Calculated properties

GGA-PBEsol gives Mg4VN4 (P-43m) (-1.2% biaxial strain in the (001) plane) a density of states within about 0.2 eV of the Fermi level of 0.319 states/eV per atom, a spin polarisation near the Fermi level of 99.04 %, a largest spin moment on one atom of 0.956 μB, an energy relative to the unstrained cell of 3.173 meV/atom and a mean in-plane stress, positive in tension of -3.458 GPa. PET-MAD-S 1.6 (machine-learned potential) gives Ni4B3 (Pnma) (-3% biaxial strain in the (001) plane, other dimensions held) an energy relative to the unstrained cell of 27.91 meV/atom and a mean in-plane stress, positive in tension of -19.80 GPa. r²SCAN gives Mg3Y2Sb4 (P-43m) a formation energy of -0.7 eV/atom. GGA-PBE gives GeSi7 (P-4m2) (remark: without LO-TO splitting) a highest zone-center phonon frequency of 493 cm-1. PBE+U predicts that MgCoF5 (C2/c) has a largest spin moment on one atom of 3.270 μB. GGA-PBEsol gives an ultrathin sheet of SnCuO2 (+0.8% uniaxial strain along a shortest lattice vector) (remark: doubtful) a work function of 5.2 eV. CHGNet 0.3.0 (machine-learned potential) predicts that Na2Ni3SbO8 (R-3m) (remark: without LO-TO splitting) has a highest zone-center phonon frequency of 584 cm-1. PBE+D3(BJ) predicts that ordered Cd0.5Hg0.5BrI (P-4m2) (-1.5% biaxial strain in the (001) plane) has a strain normal to the (001) plane of 2.272 %. PET-OMat-S (machine-learned potential) predicts that ordered AlP0.5As0.5 (R3m) (-3% biaxial strain in the (0001) plane) has an energy relative to the unstrained cell of 21.71 meV/atom and a mean in-plane stress, positive in tension of -5.467 GPa. MACE-MPA-0 (machine-learned potential) gives LuYO3 (P3m1) a volume of 13 Å³/atom. PET-OMat-S (machine-learned potential) gives orthorhombic PtSi a volume of 15 Å³/atom. Experiment gives PtSi (Pnma) a volume of 14.79 Å³/atom (diffraction). MACE-MPA-0 (machine-learned potential) predicts that alpha-CdSO4 (Pmn2_1) (-4.5% uniaxial strain along [001]) has an energy relative to the unstrained cell of 5.097 meV/atom and a uniaxial stress, positive in tension of -2.939 GPa. SevenNet-l3i5 (machine-learned potential) gives Hf3NbO8 (I-42m) (remark: without LO-TO splitting) a highest zone-center phonon frequency of 678 cm-1. PW91 gives rhombohedral Bi (R-3m) (remark: doubtful: the k-mesh, or the interpolation on it, may be too coarse) a density of states within about 0.2 eV of the Fermi level of 0.054 states/eV per atom. LDA gives wurtzite CdO (P6_3mc) an elastic constant C44 of 16.47 GPa, a Poisson's ratio (Hill average) of 0.435, a longitudinal speed of sound in a polycrystal of 4.400 km/s, a transverse speed of sound in a polycrystal of 1.490 km/s and an elastic Debye temperature of 201.0 K. In experiments on CdO (cubic, Fm-3m), the Debye temperature is 415 K. LDA gives TiVSi2 (Pmm2) a formation energy of -0.5 eV/atom. GGA-PBE gives ordered In0.25Ga0.75 (P6_3/mmc) a volume of 21 Å³/atom. GGA-PBE predicts that CdS (P63mc) (on the lattice of CdSe) has a mean distance to the nearest neighbour of 2.683 Å and a mean distance from the S site to its 4 nearest neighbours of 2.687 Å. PBE+D3(BJ) predicts that InB5N5P (Amm2) has a density of states within about 0.4 eV of the Fermi level of 0.088 states/eV per atom. PET-OMat-S (machine-learned potential) gives Al4HfZrC5 (R3m) (+2.4% biaxial strain in the (0001) plane) an energy relative to the unstrained cell of 18.34 meV/atom and a mean in-plane stress, positive in tension of 9.757 GPa. PET-OMAD-S (machine-learned potential) gives ordered Ge0.75Si0.25 (C2/m) (+1.6% biaxial strain in the (100) plane) (remark: without LO-TO splitting) a highest zone-center phonon frequency of 428 cm-1. PET-OMat-S (machine-learned potential) predicts that GaN (+0.75% biaxial strain in the (0001) plane) (remark: without LO-TO splitting) has a highest zone-center phonon frequency of 664 cm-1. When unstrained GaN (P63mc) is measured, the highest zone-centre phonon is 692 cm⁻¹ (300 K, inelastic x-ray scattering). MACE-MPA-0 (machine-learned potential) gives BaFe2PbO6 (P4/mmm) an elastic constant C44 of 78.80 GPa, a Poisson's ratio (Hill average) of 0.319, a longitudinal speed of sound in a polycrystal of 5.732 km/s, a transverse speed of sound in a polycrystal of 2.955 km/s and an elastic Debye temperature of 421.6 K. LDA predicts that orthorhombic MgGeN2 (Pna21) (+3% biaxial strain in the (100) plane) has a theoretical smallest direct gap of 2.606 eV. Measurements on MgGeN2 (Pna21) find a band gap of 4.28 eV (film, optical transmittance).